First-principles data

In experiments on KTa0.5Nb0.5O3 (alloy), the band gap is 3.6 eV. Calculations on K2TaNbO6 in P4/mmm with RPBE yield a theoretical band gap of 1.81 eV.
With HSE06@PBE, we obtain for Ga₂AlAs₃ in Cm, #8 a theoretical band gap of 1.20 eV.
With PBEsol, we obtain for RuCo₂NiSi₈ in C2/m, #12 a density of states within about 0.4 eV of the Fermi level of 0.359 states/eV per atom.
With r2SCAN, we obtain for Cr₃Pb in Pm3̄n, #223 (remark: doubtful) a density of states within about 0.2 eV of the Fermi level of 1.046 states/eV per atom.
With LDA, we obtain for ordered GaSe₀.₂₅S₀.₇₅ in P3m1, #156 (biaxially strained by +1.5% in the (0001) plane, cell otherwise fixed) a mean electron effective mass of 0.14 m_e.
With PBE, we obtain for WRe₃ in Pmma, #51 (remark: doubtful: it includes the strain energy of another functional's geometry) a formation energy of 0.22 eV/atom.
With PET-OMAD-S (machine-learned potential), we obtain for ordered W₀.₅Mo₀.₅GeSi in Cm, #8 (biaxially strained by +2.4% in the (010) plane, cell otherwise fixed) an energy relative to the unstrained cell of 22.83 meV/atom and a mean in-plane stress, positive in tension of 10.17 GPa.
Calculations on GeSiN₂O in P2₁, #4 (ε_biax = -2.4% in the (001) plane) with PBEsol yield a theoretical band gap of 3.95 eV.
With PBEsol, we obtain for ordered FeS₀.₅Se₀.₅ in P6̄m2, #187 (at 2 GPa) a lattice constant a of 3.351 Å, a lattice constant c of 5.158 Å, a density of 7.373 g/cm³, a mean distance to the nearest neighbour of 2.297 Å, a shortest distance from S to its first shell of neighbours of 2.268 Å and a longest distance from S to its first shell of neighbours of 2.268 Å.
With PBEsol, we obtain for ordered NaLiTe₀.₅Se₀.₅ in R3m, #160 an elastic constant C33 of 40.83 GPa and an elastic constant C44 of 13.15 GPa.
With PBE, we obtain for HfZr₂SiO₈ in I4̄, #82 (remark: without LO-TO splitting) a highest zone-center phonon frequency of 815 cm-1.
With PBE, we obtain for ordered Ba₀.₅Sr₀.₅RuO₃ in Imm2, #44 (biaxially strained by +2.4% in the (001) plane, cell otherwise fixed) a net magnetic moment of 0.39 μB/atom.
Calculations on ordered HgMn₂Se₂.₅Te₀.₅ in P3m1, #156 with SevenNet-l3i5 (machine-learned potential) yield a bulk modulus of 43 GPa.
With LDA, we obtain for an ultrathin sheet of ordered In₀.₅Ga₀.₅S (remark: without LO-TO splitting) a highest zone-center phonon frequency of 341 cm-1.
As measured, FeAl (Pm-3m) has an ordered moment of 0 μB (for Fe). Calculations on CsCl-type iron monoaluminide with HSEsol yield a largest spin moment on one atom of 0.985 μB.
With LDA, we obtain for WMo₂ in P3̄m1, #164 (under uniaxial strain of +2.4% in the [0001] direction) a density of states within about 0.2 eV of the Fermi level of 0.542 states/eV per atom and a mean Fermi velocity of 7.753 10⁵ m/s.
Calculations on an ultrathin sheet of ScSbSe₂Te with AM05 (remark: doubtful) yield an ionization energy of 4.71 eV.
With HSE06, we obtain for TlGaSSe in P6̄m2, #187 a theoretical band gap of 0.82 eV.
With PET-MAD-S 1.6 (machine-learned potential), we obtain for ordered Mg₀.₅Cd₀.₅Sn₀.₅Ge₀.₅O₃ in R3, #146 (under uniaxial strain of +2% in the [11̄00] direction) an energy relative to the unstrained cell of 3.387 meV/atom and a uniaxial stress, positive in tension of 5.010 GPa.
With PBEsol, we obtain for Bi2MnFeO6 in R3 a density of states within about 0.2 eV of the Fermi level of 0.386 states/eV per atom, a spin polarisation near the Fermi level of -100 % and a largest spin moment on one atom of 3.481 μB.
Calculations on MnFe₂ in P3̄m1, #164 (ε_biax = -3% in the (0001) plane) with MEAM (force field) (remark: without LO-TO splitting) yield a highest zone-center phonon frequency of 224 cm-1.
In the lab, CaSiO3 (wollastonite, P-1) shows a longitudinal speed of sound of 7.48 km/s, a transverse speed of sound of 4.26 km/s and a Debye temperature of 594 K (from elastic constants). Calculations on cubic calcium metasilicate perovskite in Pm3̄m, #221 with r2SCAN yield a Poisson's ratio (Hill average) of 0.216, a longitudinal speed of sound in a polycrystal of 10.57 km/s, a transverse speed of sound in a polycrystal of 6.360 km/s and an elastic Debye temperature of 1002 K.
Calculations on TaNb4N5 in Amm2 (+0.8% biaxial strain in the (001) plane) with PET-MAD-S 1.6 (machine-learned potential) yield an energy relative to the unstrained cell of 2.676 meV/atom and a mean in-plane stress, positive in tension of 4.925 GPa.
With PBE, we obtain for Sn₂CO₆ in C222, #21 a theoretical band gap of 1.65 eV.